DFT results

Formula  Symmetry  System  Theory  Remark  Result  experiment
BaZnOS  Cmcm  -  DFT-r2SCAN  -  volume 20 Å³/atom  volume = 19.47 Å³/atom (240 K, diffraction)
zinc-blende GaP  F-43m  -  r2SCAN0  -  energy of formation -0.6 eV/atom  formation enthalpy = -24.8 kcal/mol (sphalerite, 298 K, from cell with red phosphorus, emf)
α-CoI2  -  -  HSE06+D3  D3 may have made this false  spin moment of Co 2.62 μB  -
HfRh  Pm-3m  -  vdW-DF2  -  spin moment of Rh 0.00 μB  -
Cs2In2(Te4O10)(TeO3)2  P-1  -  r2SCAN+D4  -  volume 18 Å³/atom  volume = 17.95 Å³/atom (298 K, diffraction)
VMoO5  P4/n  -  LAK  -  energy of formation -2.4 eV/atom  -
NiSO4  Cmcm  -  r2SCAN+U  -  calculated least direct gap 3.95 eV  -
La3CuGeSe7  P63  -  BLYP  -  energy of formation -1.4 eV/atom  -
orthorhombic ZnSiN2  Pna21  -  B3LYP  -  volume 11 Å³/atom  -
BaGd2ZnO5  Pnma  -  DFT (LDA)  -  spin moment of Gd 6.76 μB  -
zircon-type HoVO4  -  -  HSE06+D3  -  isotropic shear modulus 57.6 GPa; isotropic Young's modulus 153 GPa; isotropic Poisson's ratio 0.333; elastic constant C11 282 GPa; elastic constant C12 54.4 GPa; elastic constant C13 94.3 GPa  C11 = 246.4 GPa
argutite (GeO2)  -  -  DFT-PBEsol  -  volume 9 Å³/atom  volume = 9.22 Å³/atom (diffraction)
LuMnO3  P63cm  -  r2SCANh  -  calculated least direct gap 2.11 eV  LuMnO3 (P63cm): smallest direct gap = 1.5 eV (film, direct Tauc plot)
SrHI3O9  P21/c  -  HSE06+D3  -  calculated band gap 4.6 eV  -
L12 LuPt3  -  -  rVV10  -  volume 18 Å³/atom  volume = 16.33 Å³/atom (diffraction)
Zn3In2S6  P3m1  -  PBE+D3  -  calculated least direct gap 0.14 eV  band gap = 2.8 eV (optical absorption)
KTaO3  Pm-3m  geometry optimized with r2SCAN  DFT-HSE06  on the structure from r²SCAN  electronic permittivity 4.53  electronic permittivity = 4.592
alpha-Tb  -  -  LAK  -  isotropic shear modulus 28.5 GPa; isotropic Young's modulus 69.6 GPa; isotropic Poisson's ratio 0.220; elastic constant C11 82.3 GPa; elastic constant C12 26.6 GPa; elastic constant C13 18.7 GPa  shear modulus = 22.1 GPa (α, close-packed hexagonal, 300 K), Young's modulus = 57.5 GPa (hcp), Poisson's ratio = 0.255 (alpha, hcp), C11 = 69.24 GPa (α, close-packed hexagonal, single crystal, 300 K), C12 = 25 GPa (hexagonal, single crystal, 298 K), C13 = 22.4 GPa (295 K, measured values compiled by Hearmon)
Li2PbGeS4  I-42m  -  revPBE  -  lattice constant a 6.580 Å; lattice constant c 8.172 Å  a = 6.522, c = 7.76 Å
CdCl2  R-3m  -  r2SCANh  without LO-TO splitting  top optical phonon 224 cm-1  -
EuAuSb  P63/mmc  -  RPBE  -  lattice constant a 4.786 Å; lattice constant c 8.605 Å  a = 4.669, c = 8.486 Å (Ni2In type, powder, X-ray diffraction)
Th3P4-type Nd3Te4  -  -  DFT-r2SCAN  4f moments left out  net moment 0.0 μB/atom  -
YInO3  P63cm  -  DFT-PBE  -  lattice constant a 6.345 Å; lattice constant c 12.361 Å  a = 6.273, c = 12.256 Å (powder X-ray diffraction)
Lu5Ge3  P63/mcm  -  optB86b-vdW  -  volume 23 Å³/atom  -
cubic Laves phase GdFe2  -  -  vdW-DF2  -  energy of formation -0.1 eV/atom  formation enthalpy = -35 kJ/mol (at 298 K, by solution calorimetry)
RbCuZrSe3  Cmcm  -  rVV10  -  calculated least direct gap 0.29 eV  band gap = 0.95 eV (diffuse reflectance)
Ruddlesden-Popper Sr2TiO4  I4/mmm  -  PBE0  the highest of several in any direction  LO phonon at Γ 730 cm⁻¹  -
Ca3Al2Si3O12  Ia-3d  -  PBE0  -  bulk modulus 168 GPa  bulk modulus = 166.6 GPa (grossular garnet, 300 K, isothermal, from adiabatic modulus)
Mn3Sn  P63/mmc  -  RPBE  -  elastic constant C33 126 GPa; elastic constant C44 48.5 GPa; elastic constant C66 55.0 GPa  C33 = 165.3 GPa (hexagonal kagome, antiferromagnetic, single crystal, 300 K, resonant ultrasound spectroscopy), C44 = 52 GPa (hexagonal kagome, antiferromagnetic, single crystal, 300 K, resonant ultrasound spectroscopy), C66 = 50.8 GPa (hexagonal kagome, antiferromagnetic, single crystal, 300 K, resonant ultrasound spectroscopy)
FeAl2O4 spinel  -  -  DFT-PBEsol  -  lattice constant a 8.131 Å  a = 8.135 Å (hercynite (spinel))
Cs2AgBiBr6 double perovskite  -  -  DFT-r2SCAN  -  volume 37 Å³/atom  -
Pd2In3  P-3m1  -  DFT-HSE06  -  lattice constant a 4.571 Å; lattice constant c 5.543 Å  a = 4.53, c = 5.5 Å (D5_13 type)